First-principles data

[an optimally tuned hybrid with spin-orbit coupling] CdAlSbSe [R3m]: theoretical band gap = 1.31 eV
[HSE06] Fe₂Ge₃O₈ [P6₃mc]: theoretical band gap = 1.78 eV
[r2SCAN+rVV10] Li₅SbO₅ [C2/m]: theoretical band gap = 3.55 eV
[HSE06] Sc₂CdO [R3̄m]: theoretical band gap = 0.00 eV
[r2SCAN+rVV10] (NO₂)₂(S₃O₁₀) [Cc]: theoretical band gap = 2.57 eV
[GW (G0W0@r2SCAN)] wurtzite MgTe [P63mc], start: r²SCAN: theoretical band gap = 4.07 eV [experiment: band gap 3.49 eV (β, wurtzite, direct)]
[HSE06] Ba₂HfS₄ [I4/mmm]: theoretical band gap = 1.64 eV
[HSE06] reidite-type hafnium silicate: theoretical band gap = 6.76 eV [experiment: HfSiO4 (amorphous): band gap 6.0 eV]
[evGW0] alpha-zinc diphosphide: theoretical band gap = 2.35 eV [experiment: band gap 2.14 eV (300 K, indirect absorption edge)]
[r2SCAN] Zr9Mo4O3 [P63/mmc]: theoretical band gap = 0.00 eV
[G0W0 with spin-orbit coupling] LiAgSiF₆ [P3̄1c]: theoretical band gap = 7.61 eV
[DD-r2SCANH with spin-orbit coupling] Mg₂ZnSe₂S [Cmc2₁]: theoretical band gap = 4.36 eV